{"formula": "delta′-dititanium nitride", "xc": "DFT (PBE)", "formation enthalpy [eV/atom]": -1.32, "experiment": "Ti2N (P42/mnm): formation enthalpy = -397.4 kJ/mol (handbook value quoted as experimental)"}
{"formula": "SnPb3Se2Te2", "sg": "C2/m", "xc": "DFT (PBEsol)", "formation enthalpy [eV/atom]": -0.42}
{"formula": "InGaSe2", "sg": "R3m", "xc": "DFT (LDA)", "remark": "doubtful: it includes the strain energy of another functional's geometry", "formation enthalpy [eV/atom]": -0.49}
{"formula": "HfSi2N4", "sg": "Cc", "xc": "PET-MAD-S 1.6 (machine-learned potential)", "formation enthalpy [eV/atom]": -1.31}
{"formula": "SnGeSTe", "sg": "R3m", "xc": "revTPSS", "remark": "doubtful: it includes the strain energy of another functional's geometry", "formation enthalpy [eV/atom]": -0.26}
{"formula": "ZrCS", "sg": "C2/m", "xc": "DFT (PBE)", "formation enthalpy [eV/atom]": -0.56}
{"formula": "YMn6Sn3SiGe2", "sg": "P-6m2", "xc": "DFT (r2SCAN)", "remark": "doubtful: it includes the strain energy of another functional's geometry", "formation enthalpy [eV/atom]": -0.22}
{"formula": "AgNbO3 (silver niobate)", "sg": "R-3c", "xc": "MACE-MPA-0 (machine-learned potential)", "formation enthalpy [eV/atom]": -1.46}
{"formula": "AsNbO4", "sg": "Pmn21", "xc": "MACE-MPA-0+D3(BJ) (machine-learned potential)", "formation enthalpy [eV/atom]": -2.01}
{"formula": "GaAl2N3", "sg": "Pm", "xc": "DFT (LDA)", "remark": "doubtful: it includes the strain energy of another functional's geometry", "formation enthalpy [eV/atom]": -1.43}
{"formula": "NaAg3C2O6", "sg": "P-3m1", "xc": "DFT (r2SCAN)", "formation enthalpy [eV/atom]": -1.07}
{"formula": "MoPt2-type VPt2", "xc": "DFT (PBEsol)", "remark": "doubtful: it includes the strain energy of another functional's geometry", "formation enthalpy [eV/atom]": -0.55, "experiment": "formation enthalpy = -111.6 kJ/mol (direct synthesis calorimetry at 1473 K)"}